Simulation summary

crystal & symmetry & system & functional & remark & result & observed \\
\hline
triclinic SnSiGe$_{2}$O$_{8}$ & P-1 & - & rigid-ion Morse (force field) & - & modulus of rigidity (Hill average) 143.9 GPa; isotropic Young's modulus in the Voigt–Reuss–Hill (VRH) scheme 366.6 GPa; maximum zone-centre vibrational frequency of the computational cell 957.1 cm-1; enthalpy of mixing ΔH$_{mix}$ from the C2/m end members SnSi$_{3}$O$_{8}$ and SnGe$_{3}$O$_{8}$ 6.162 meV/atom; Poisson's ratio (Voigt–Reuss–Hill average) 0.274; v$_{L}$ (polycrystal) 8.791 km/s & - \\
zinc-blende HgSe & - & - & AM05 & doubtful & v$_{L}$ (polycrystal) 2.928 km/s; aggregate shear-wave velocity V$_{S}$ 1.230 km/s; Debye temperature from elastic wave velocities 133.0 K & Debye temperature 151 K (from elastic constants, 10 MHz pulse-echo elastic constants) \\
orthorhombic MgZn$_{2}$O$_{3}$ & Cmc2$_{1}$ & - & DFT-r2SCAN & - & formation energy from the elements -2.0 eV/atom & - \\
rhombohedral RhCo(10-10) surface & R-3m & thickness t = 6.0 Å & DFT (LDA) & - & electronic DOS in a window of about ±0.2 eV centered on the Fermi energy 1.796 states/eV per atom; spin polarization near the Fermi level -17.39 %; largest on-site spin moment 1.784 μB & - \\
monoclinic Pt$_{2}$NiCuAl$_{4}$ & C2 & Zn replacing Pt (Zn$_{\mathrm{Pt}}$) (next to 8 Al, 2 Cu, 1 Ni and 3 Pt), on 1 of 8 sublattice sites & DFT-PBE & - & a-axis length 6.033 angstrom; length of lattice vector b 11.95 angstrom; lattice constant c 3.057 angstrom; mean dopant-site bond length (CN = 14) 2.806 angstrom; relative variation of the volume per atom 0.061 % & - \\
monoclinic InGaAl2Sb4 & Cm, No. 8 & - & DFT-PBEsol & - & CBM effective mass 0.04 m_e & - \\
AuAg2 & P-3m1 & - & revPBE & - & electronic DOS in a window of about ±0.2 eV centered on the Fermi energy 0.276 states/eV per atom; average Fermi velocity 12.85 10⁵ m/s & - \\
trigonal InAl$_{2}$Sb$_{3}$ & P3m1 & - & DFT-PBE & - & theoretical band gap 0.4 eV & - \\
monoclinic TaMoS$_{2}$Se$_{2}$ & Pm & nanosheet, 1-layer-thick film & PET-MAD-S 1.6 (machine-learned potential) & doubtful: it includes the strain energy of another functional's geometry & formation energy from the elements -1.0 eV/atom & - \\
Al2NP & R3m & - & PET-OMat-S (machine-learned potential) & - & modulus of rigidity (Hill average) 60.94 GPa; isotropic Young's modulus in the Voigt–Reuss–Hill (VRH) scheme 154.3 GPa; elastic stiffness coefficient c$_{11}$ 184.2 GPa; elastic stiffness coefficient c$_{12}$ 52.64 GPa; elastic stiffness coefficient c$_{13}$ 67.71 GPa; elastic stiffness coefficient c$_{33}$ 265.8 GPa & - \\
orthorhombic W$_{3}$MoSe$_{8}$ & Pmm2 & Br replacing Se (Br$_{\mathrm{Se}}$) (site 4 of 4), x_Br = 6.25% & DFT (LDA) & - & theoretical largest spacing between adjacent energy levels near the Fermi level 0.573 eV; theoretical HOMO-LUMO energy gap ΔE$_{HL}$ 0.000 eV & - \\
dolomite-type BaB2TiO6 & R-3 & Sb substituting for Ti, 1 in 4 & DFT-r2SCAN & - & total spin moment per cell 0.999 μB; largest on-site spin moment 0.299 μB & - \\
hexagonal ScOs$_{2}$(10-10) surface & P6$_{3}$/mmc & thickness t = 8.9 Å & PET-OMat-S (machine-learned potential) & - & γ$_{surf}$ 2.3 J/m² & - \\
Si5C & Imm2 & (100) surface, 3.5 Å film & WC & doubtful: it includes the strain energy of another functional's geometry & γ$_{surf}$ 1.2 J/m² & - \\
orthorhombic Al$_{4}$P$_{3}$As & Amm2 & neutral Al antisite on the As site (Al$_{\mathrm{As}}$), 32-atom simulation cell & DFT-PBE & - & average displacement of first-nearest-neighbor atoms away from the defect site 0.099 angstrom; largest atomic shift in the host crystal 0.131 angstrom & - \\
trigonal Ti$_{3}$Ta$_{2}$Nb$_{3}$C$_{4}$ & P3m1 & Cl replacing C (Cl$_{\mathrm{C}}$) (site 1 of 4), x_Cl = 25% & DFT-PBEsol & - & a-axis length 3.035 angstrom; lattice constant c 21.87 angstrom; mean dopant-site bond length (CN = 6) 2.762 angstrom; relative variation of the volume per atom 9.169 % & - \\
rhombohedral BaHgO$_{2}$ & R-3m & - & PBEsol+D3(BJ) & - & formation energy from the elements -1.7 eV/atom & - \\
orthorhombic Li$_{2}$SiO$_{3}$(110) surface & Cmc2$_{1}$ & thickness t = 9.2 Å & HSE06@PBE & - & electron affinity 2.0 eV & - \\
trigonal IrPtAl$_{3}$(11-20) surface & P3m1 & thickness t = 8.4 Å & DFT-PBE & - & γ$_{surf}$ 1.5 J/m² & - \\
cubic Al$_{4}$AsSb$_{3}$ & P-43m & - & DFT-PBEsol & doubtful & mean clamped-ion dielectric constant 11.55; long-wavelength refractive index n$_{∞}$ averaged over polarisation directions 3.398 & - \\
orthorhombic GeS & - & nanosheet, 3 layers thick & DFT (LDA) & - & E$_{vac}$ − E$_{VBM}$ 4.9 eV & GeS (orthorhombic (GeS-type, Pnma)): ionisation energy 5.7 eV (photoemission) \\
MgCdS2O8 & Amm2 & - & DFT-PBEsol & - & CBM effective mass 0.48 m_e & - \\
AlBN2 & Pmc21 & (010) surface, 20.1 Å film & DFT-PBE & - & E$_{vac}$ − E$_{VBM}$ 5.2 eV & - \\
hexagonal Pt$_{2}$Si$_{3}$(0001) surface & P6$_{3}$/mmc & thickness t = 6.1 Å & DFT-PBE & - & work function Φ 4.2 eV & - \\